DFT results

* CdZnSeTe [P3m1, No. 156], under biaxial strain of -0.5% in the (0001) plane: HSE06 calculated Eg^dir 0.445 eV
* beta-NaS, +1% uniaxial deformation along [0001]: GW (G0W0 from PBE) calculated bandgap energy 2.8 eV
* WNb3 [P4/mmm, No. 123], under biaxial strain of +1.6% in the (100) plane: PBEsol (remark: without LO-TO splitting) top zone-centre optical mode 242 1/cm
* CoPd [R-3m, No. 166]: PBE formation energy from the elements 0.1 eV atom⁻¹
* KLaHfTiO6 [F-43m, No. 216]: RPBE calculated bandgap energy 2.5 eV
* HfZrCSe [R3m], +2.4% biaxial strain in the (0001) plane: PBE (remark: doubtful) Fermi-surface average of vF 4.958 10⁵ m/s
* KH3F4 [R-3c], +1.5% uniaxial strain along [1-100]: PET-MAD-S 1.6 (machine-learned potential) (remark: doubtful: it relaxed to a cell whose proportions differ from the given one's by over 8%) average volume per atom 12 Å³ per atom; vs measured: unstrained KH3F4 (R-3c): volume 11.86 Å³/atom (diffraction)
* CaMnIrP2 [I-4m2, No. 119]: PBE density of electronic states g(E) within roughly 0.2 eV on either side of the Fermi level 0.441 states/eV per atom
* SiO2 [P6222]: MACE-MPA-0 (machine-learned potential) total-energy difference E − E_P6422 0.00 meV atom⁻¹
* willemite-II Si3N4, -0.75% uniaxial deformation along [111]: PBEsol harmonic mean of the directional hole effective masses 1.284 m_e, strain-induced change in total energy 0.928 meV atom⁻¹, σ_uniaxial (tensile > 0) -3.870 GPa
* VHfTaSe6 [P3m1, No. 156], under biaxial strain of +3% in the (0001) plane: PBE+D3(BJ) density of electronic states g(E) within roughly 0.2 eV on either side of the Fermi level 0.478 states/eV per atom, electron spin polarization in an energy window around EF 41.69 %, maximum site-projected spin moment 1.282 Bohr magnetons, strain-induced change in total energy 15.25 meV atom⁻¹, mean biaxial stress (tension positive) 3.720 GPa
* InGa2AlO6 [R3, No. 146]: GW (G0W0 from PBE) calculated Eg^dir 4.144 eV
* Cu2Cd [P63/mmc, No. 194], -1% uniaxial deformation along [11-20]: PBEsol average volume per atom 14 Å³ per atom
* GaPO4 [I-4, No. 82], +2.4% uniaxial deformation along [110]: PBEsol (remark: doubtful) harmonic mean of the directional hole effective masses 4.756 m_e
* WCr2B3 [C2/m, No. 12]: PBEsol density of electronic states g(E) within roughly 0.4 eV on either side of the Fermi level 0.622 states/eV per atom, configurational energy (Amm2 ordering taken as zero) 9.085 meV atom⁻¹
* V2O5 [I4/mmm, No. 139]: PBE density of electronic states g(E) within roughly 0.2 eV on either side of the Fermi level 0.307 states/eV per atom
* Nb3WC2 [Cm, No. 8], +1% uniaxial deformation along [001]: PET-OMat-S (machine-learned potential) average volume per atom 14 Å³ per atom
* Ba3TaTi2O9 [P4/mmm, No. 123], +3% uniaxial deformation along [110]: PBE σ_uniaxial (tensile > 0) 7.181 GPa
* CaPb3I8, sheet: PET-MAD-S 1.6 (machine-learned potential) (remark: without LO-TO splitting) top zone-centre optical mode 173 1/cm
* BN [F-43m]: GW (G0W0 from PBE) calculated Eg^dir 11.05 eV; vs measured: BN (hexagonal layered, P63/mmc): smallest direct gap 6.36 eV (film, 300 K, photocurrent excitation spectroscopy)
* antifluorite Mg2Sn, at 1 gigapascals: PBE minimum optical phonon frequency ω_min at the Γ point (imaginary modes negative) 195.1 1/cm
* B1 InN: PBEsol (remark: without LO-TO splitting) top zone-centre optical mode 277 1/cm; vs measured: InN (F-43m): highest zone-centre phonon 457 cm⁻¹ (film, Raman scattering)
* ZrTi2VSi4 [Pmmm, No. 47]: PBE average volume per atom 15 Å³ per atom
* Ge4SSe3 [Pmm2, No. 25]: rev-vdW-DF2 mass density 5.207 g/cm³, mean nearest-neighbour (NN) spacing 2.493 Å, a-axis lattice constant 3.986 Å, cell length b 4.012 Å, c lattice constant 11.16 Å, mean bond length between the Ge site and its 5 nearest neighbours 2.761 Å
* Na2HI [P4/mmm, No. 123], at 1 gigapascals: PBE electron band mass 0.45 m_e
* PbHgSSe [R3m, No. 160]: PBEsol formation energy from the elements -0.3 eV atom⁻¹
* In5P4Sb [R3m, No. 160], under biaxial strain of -2% in the (11-20) plane: PBEsol calculated bandgap energy 0.0 eV
* PbGa [Pm-3m]: optB86b-vdW average volume per atom 25 Å³ per atom
* Ca2ZnN2 [I4/mmm, No. 139], -1.2% uniaxial deformation along [110]: optB88-vdW calculated bandgap energy 0.7 eV; vs measured: unstrained Ca2ZnN2 (crystalline Ca2ZnN2, I4/mmm): band gap 1.6 eV (powder)
* fluorite-type SnO2: PBE density of electronic states g(E) within roughly 0.2 eV on either side of the Fermi level 0.032 states/eV per atom, G_VRH 49.61 GPa, Young's modulus E in the Hill approximation 135.7 GPa, elastic constant C11 438.2 GPa, elastic constant C12 36.49 GPa, elastic constant C44 8.50 GPa; vs measured: SnO2 (P42/mnm): shear modulus 101.8 GPa (single crystal, average of measured elastic constants), Young's modulus 236 GPa (298 K)
* CoCu [Cmmm]: rev-vdW-DF2 (remark: doubtful: it includes the strain energy of another functional's geometry) formation energy from the elements 0.2 eV atom⁻¹
* W4GeSi7 [Amm2, No. 38]: vdW-DF-cx density of electronic states g(E) within roughly 0.4 eV on either side of the Fermi level 0.132 states/eV per atom